## rocksalt germanium monosulfide (#225)
GGA-PBE results
atomic volume: 20.1 Å³/atom
experiment: GeS (Pnma): volume 20.54 Å³/atom (diffraction)

## MnFeF6 (#14)
r²SCAN+U results
atomic volume: 12.9 Å³/atom

## V3O2F4 (#92)
r²SCAN+rVV10 results
atomic volume: 11.2 Å³/atom

## silicon dioxide (#217)
r²SCAN results
atomic volume: 18.8 Å³/atom
experiment: SiO2 (P3221): volume 12.56 Å³/atom (diffraction)

## NaMgP (#215)
HSEsol results
atomic volume: 21.1 Å³/atom

## manganese monoxide (#6)
r²SCAN+U results
atomic volume: 12.9 Å³/atom
experiment: MnO (Fm-3m): volume 10.97 Å³/atom (diffraction)

## LiMnAs (#129)
HSE results
atomic volume: 18.8 Å³/atom
experiment: volume 18.72 Å³/atom (diffraction)

## Ho2MgO4 (C2/m)
r²SCAN results
atomic volume: 13.5 Å³/atom

## La2ZnO4 (I4/mmm)
HSE results
atomic volume: 14.6 Å³/atom

## lithium strontium orthosilicate (#152)
r²SCAN results
atomic volume: 11.3 Å³/atom

## S2O2Cl5 (#146)
r²SCAN+rVV10 results
atomic volume: 24.1 Å³/atom

## Ta6OsSi2 (#15)
GGA-PBE results
atomic volume: 16.8 Å³/atom